Computed values

compound	symmetry	method	result	measured
monoclinic AgScSe2	P21/m	r²SCAN	formation enthalpy -1.2 eV atom⁻¹	-
orthorhombic MgB2O4	C2221	r²SCAN	ρ 3.14 g/cc; cohesive energy (E_coh) 6.32 eV atom⁻¹	-
triclinic Ag5Hg2Cl9	P-1	r²SCAN	mean atomic volume 24 Å^3/atom	-
orthorhombic RbCoO2	Pna21	r²SCAN+U	net magnetization 0.0 μ_B/atom	-
triclinic Os3Ga2Ge3	P-1	HSE	calculated bandgap 0.6 eV	-
rhombohedral AgI3	R-3m	GGA-PBE	net magnetization 0.0 μ_B/atom	-
tetragonal RaBaTe2	P4/mmm	HSEsol	calculated minimum direct energy gap 1.65 eV; ρ 6.83 g/cc	-
AlB2-type ScB2	-	r²SCAN	G-modulus 204 GPa; elastic modulus 455 GPa	Young's modulus 480 GPa (experiment quoted from Levchenko et al.)
tetragonal Sr4As2O	I4/mmm	r²SCAN	mean atomic volume 27 Å^3/atom	-
V2Pt3	I4/mmm	r²SCAN+D4	formation enthalpy -0.6 eV atom⁻¹	-
orthorhombic CeCoZn	Pnma	r²SCAN	net magnetization 0.0 μ_B/atom	-
monoclinic MnFeO2	C2/m	r²SCAN+U	ρ 5.57 g/cc	-